{"formula": "Br1 I1 S2 V1", "sg": "P-1, no. 2", "xc": "rVV10", "volume [Å³/atom]": 25.3}
{"formula": "Ca1 Cl6 Ge1 Na2", "sg": "R3, no. 146", "case": "-1.5% (0001) biaxial strain", "xc": "PBEsol", "volume [Å³/atom]": 25.0}
{"formula": "Bi1 Ca4 I1 S2", "sg": "I4/mmm, no. 139", "xc": "PET-OMAD-S (machine-learned potential)", "volume [Å³/atom]": 27.8}
{"formula": "Cd1 Mg1 S1 Te3 Zn2", "sg": "Pm, no. 6", "xc": "HSE06", "volume [Å³/atom]": 29.1}
{"formula": "KRbAg2Se2", "sg": "P4mm", "xc": "PBEsol", "volume [Å³/atom]": 26.2}
{"formula": "alpha-AgGaO2", "sg": "R-3m", "xc": "PBEsol+D3(BJ)", "volume [Å³/atom]": 11.7, "experiment": "AgGaO2 (Pna21): volume 13.59 Å³/atom (293 K, diffraction)"}
{"formula": "I1 Li1", "sg": "P-3m1, no. 164", "case": "-0.5% [1-100] uniaxial strain", "xc": "rVV10", "volume [Å³/atom]": 31.9, "experiment": "unstrained I1 Li1 (Fm-3m): volume 27.00 Å³/atom (diffraction)"}
{"formula": "Ag2 Co1 Cu2", "sg": "P3m1, no. 156", "case": "at p = 16 GPa", "xc": "r2SCAN", "volume [Å³/atom]": 13.8}
{"formula": "Zr2CS MAX phase", "sg": "P63/mmc", "case": "+3% biaxial strain in the (10-10) plane", "xc": "r2SCAN", "volume [Å³/atom]": 16.2, "experiment": "unstrained Zr2CS (P63/mmc): volume 15.12 Å³/atom (diffraction)"}
{"formula": "Sb2Se2Te", "sg": "R3m", "case": "+1.2% uniaxial strain along [1-100]", "xc": "r2SCAN+D3(BJ)", "volume [Å³/atom]": 29.0, "experiment": "unstrained Sb2Se2Te (R3m): volume 28.79 Å³/atom (diffraction)"}
{"formula": "Ta2PdRu5Si4", "sg": "I4/mmm", "xc": "HISS", "volume [Å³/atom]": 13.4}
{"formula": "TaTiSi", "sg": "P-62m", "xc": "mBEEF", "volume [Å³/atom]": 15.4}